Calculated properties

Ni4AgCuSn2 (space group Pm) by GGA-PBEsol → length of lattice vector a 5.328 Å, unit-cell edge length b 4.302 Å, unit-cell edge length c 5.373 Å, ρ_calc 9.868 g/cc, nearest-neighbor distance averaged over all atoms 2.568 Å, β angle of the conventional unit cell 118.4 deg
rhenium ditelluride (space group Pa-3, no. 205) by LAK (remark: doubtful: it includes the strain energy of another functional's geometry) → E − E_2H -4.12 meV/atom
Li2Si (space group R-3m), -3% uniaxial strain along [0001] by LDA (VWN) → theoretical E_g 0.00 eV
Ti2Zr3HfN6 (space group P-3m1, no. 164) by SevenNet-l3i5 (machine-learned potential) → stiffness matrix element C44 151.0 GPa, VRH Poisson's ratio 0.288, isotropic aggregate V_P 7.365 km/s, shear sound speed (polycrystalline) 4.017 km/s, Debye temperature derived from elastic moduli 594.3 K
Cd5SeTe4 (space group I4/mmm, no. 139) by r²SCAN → E_form -0.43 eV atom⁻¹
InAlSc2N4 (space group Imma, no. 74) by GGA-PBEsol → average volume per atom 10.9 Å3/atom
WSeTe, freestanding sheet, uniaxial strain of +0.75% parallel to the shortest primitive vector by HSE06@PBE (remark: doubtful) → ionization energy 5.41 eV
LiNaSb2Se4 (space group Pmm2, no. 25), under uniaxial strain of +1% in the [001] direction by r²SCAN → longest Li–X distance (X = first-shell neighbor) 2.857 Å, mean strain normal to the load axis -0.153 %
Zr2CSn MAX phase (space group P63/mmc), -0.8% uniaxial strain along [11-20] by r²SCAN → average volume per atom 18.0 Å3/atom
Fe3Mn3HfSiGe5 (space group P2, no. 3), biaxially strained by +0.8% in the (100) plane by GGA-PBEsol → N(E) within ~0.4 eV of E_F 0.681 states/eV per atom, spin polarization around the Fermi energy -23.89 %, maximum local spin moment 1.829 Bohr magnetons, E_strained − E_unstrained 1.995 meV/atom, mean biaxial stress (tension positive) 2.971 GPa
Y2ScAlN4 (space group R-3m), +1.5% biaxial strain in the (10-10) plane, other dimensions held by r²SCAN → E_strained − E_unstrained 7.790 meV/atom, mean biaxial stress (tension positive) 6.570 GPa
Li16Sb2N8O (space group R-3, no. 148) by SevenNet-0 (machine-learned potential) → G_H 53.16 GPa, aggregate Young's modulus Y (VRH) 128.4 GPa, stiffness matrix element C11 146.1 GPa, stiffness matrix element C12 37.03 GPa, stiffness matrix element C13 46.75 GPa, stiffness matrix element C33 109.7 GPa
wurtzite CdS (space group P63mc), -2.4% biaxial strain in the (0001) plane, other dimensions held by LDA (remark: without LO-TO splitting) → maximum zone-center phonon frequency (no LO-TO splitting) 324 cm-1; vs measured: CdS (F-43m): highest zone-centre phonon 246 cm⁻¹ (film, 4.1 nm, 100 K, in situ resonant Raman)
AlFeLa2O6 (space group P4/mmm, no. 123), pressurized to 5 GPa by LDA → N(E) within ~0.2 eV of E_F 0.268 states/eV per atom, spin polarization around the Fermi energy -55.63 %
MoWTe4, freestanding sheet, in-plane strain: -1.2%, biaxial by HSE03 → ionization energy 4.96 eV
V2La2O9 (space group C2/m, no. 12) by GGA-PBE → N(E) within ~0.4 eV of E_F 0.122 states/eV per atom
VTiO4, freestanding sheet, uniaxially strained in-plane by -1.5%, normal to a shortest lattice vector by WC → total magnetic moment per atom 0.17 μ_B/atom
GeSi3C3Sn (space group P3m1, no. 156), +1% axial strain along [1-100] at fixed cross-section by GGA-PBEsol → nearest-neighbor distance averaged over all atoms 1.966 Å, d_min(Ge–first shell) 2.283 Å, longest Ge–X distance (X = first-shell neighbor) 2.289 Å
HfFeLiO4 (space group I-4m2, no. 119) by r²SCAN (remark: doubtful: it includes the strain energy of another functional's geometry) → E_form -2.73 eV atom⁻¹
SnMoSi (space group P3212, no. 153), under biaxial strain of -3% in the (0001) plane, other dimensions fixed by HSE06@PBE → theoretical E_g 0.61 eV
Ga2AsCl (space group P-6m2) by rev-vdW-DF2 → average volume per atom 30.6 Å3/atom
Li6O2ClBr (space group P4/mmm), +2% biaxial strain in the (001) plane, other dimensions held by LDA (remark: without LO-TO splitting) → maximum zone-center phonon frequency (no LO-TO splitting) 593 cm-1
B1 potassium bromide, pressurized to 1 GPa by PBE+D3(BJ) → average volume per atom 33.5 Å3/atom; vs measured: KBr (Fm-3m) at ambient pressure: volume 35.69 Å³/atom (diffraction)
GaAlPAs (space group P3m1), -0.5% biaxial strain in the (0001) plane by LDA → harmonic mean of the directional hole effective masses 0.209 m_e, E_strained − E_unstrained 0.658 meV/atom, mean biaxial stress (tension positive) -0.960 GPa